Simulation summary

According to DFT-HSE06, an isolated sheet of In6Te3Se2S (space group Cm) (2L) has a computed Eg^dir of 1.492 eV.

According to HSE06@PBE, the (001) surface of HfZrO4 (space group P21/c) (8.0 Å film) has a computed Eg^dir of 5.170 eV.

At the HSE06@PBE level, K2PtH4 (space group I4/mmm) shows a computed Eg^dir of 3.864 eV.

According to DFT (LDA), an isolated sheet of ZrSn2S6 (space group C2/m) (2L) has a computed Eg^dir of 1.157 eV.

According to DFT-HSE06, the (110) surface of Pb2SSe (space group P4mm) (12.3 Å film) has a computed Eg^dir of 1.653 eV. Measurements on bulk PbS0.5Se0.5 (alloy, Fm-3m) find a band gap of 0.33 eV (300 K).

According to DFT-PBEsol, a (001)-oriented B1 LiF surface (d_slab = 10.0 Å) has a computed Eg^dir of 7.052 eV. In the lab, bulk LiF (Fm-3m) shows a band gap of 13.6 eV (direct).

According to DFT (LDA), an isolated sheet of ordered Hf0.5Zr0.5SSe (space group Cm) (layer count 1) has a computed Eg^dir of 0.557 eV.

At the DFT-PBE level, the (110) surface of zinc-blende CdS (space group F-43m) (12.4 Å film) shows a computed Eg^dir of 1.500 eV. Measurements on bulk CdS (sphalerite, F-43m) find a band gap of 2.42 eV (298 K).